Calculated properties

Formula & Space group & System & Theory & Remark & Result & lab value \\
\hline
Cs2KRbMg2Cd2Sb4 & Fmm2 & - & LAK & - & mean electron effective mass 0.18 electron masses & - \\
LaCrC2 & Amm2 & at 4 GPa & PBEsol+SOC & doubtful: the average over energy may be far from the value at the Fermi level itself, and can even change the other way & density of states within about 0.2 eV of the Fermi level 0.389 states/eV per atom & - \\
InCuTiCl$_{6}$ & P312 & +1.5% biaxial strain in the (0001) plane & hybrid DFT (HSE06) & - & computed smallest direct gap 1.604 eV & - \\
CsRb$_{2}$ReO$_{4}$ & P$\bar{4}$2$_{1}$m & - & DFT-PBEsol & - & formation energy -1.7 eV per atom & - \\
Hf$_{2}$NbVN$_{4}$ & P$\bar{1}$ & P-1 order with 60% unlike pairs & PBEsol+SOC & doubtful: it includes the strain energy of another functional's geometry & energy relative to the Cm order -1.197 meV/atom & - \\
LaPtGaSi & Cmcm & - & DFT (r2SCAN) & - & volume 21 Å³ per atom & - \\
CaTl$_{2}$Bi$_{2}$ & I4/mmm & - & r²SCAN-L & - & density of states within about 0.2 eV of the Fermi level 0.507 states/eV per atom & - \\
MoCo$_{5}$Pt$_{6}$ & Immm & - & DFT-PBEsol & - & computed band gap 0.0 eV & - \\
ScPt$_{6}$Ag & P4/mmm & +1.6% biaxial strain in the (001) plane & hybrid DFT (HSE06) & - & volume 16 Å³ per atom & - \\
NbNi$_{2}$Al & P4/mmm & on the lattice of NbPd2Al & DFT-PBEsol & - & elastic Debye temperature 376.6 K & unstrained NbNi2Al (Fm-3m): Debye temperature = 300 K (calorimetric, low-temperature specific heat) \\
Cs$_{4}$CdSc$_{2}$Cl$_{12}$ & R$\bar{3}$m & - & PET-OMAD-S (machine-learned potential) & - & elastic constant C44 7.70 GPa; Poisson's ratio (Hill average) 0.270; longitudinal speed of sound in a polycrystal 2.943 km/s; transverse speed of sound in a polycrystal 1.653 km/s; elastic Debye temperature 178.5 K & - \\
galena (PbS) & - & - & DFT (r2SCAN) & - & volume 27 Å³ per atom & volume = 25.91 Å³/atom (150 K, diffraction) \\